Formula; Space group; Case; Theory; Calculated electronic band gap [eV]; lab value
La2Zr2O5Te2; No. 139; at 9 GPa; HSE06 hybrid DFT; 1.40; -
Ag2ScInS4; No. 82; -; HSE06 hybrid DFT; 2.64; -
LuMoO4Cl; No. 2; (001)-plane biaxial strain: +2%; HSE06 hybrid DFT; 3.92; -
AuIn2; No. 225; +1.6% axial strain in the [111] direction; HISS; 0.00; unstrained AuIn2 (Fm-3m): band gap = 0 eV (a metal, no gap)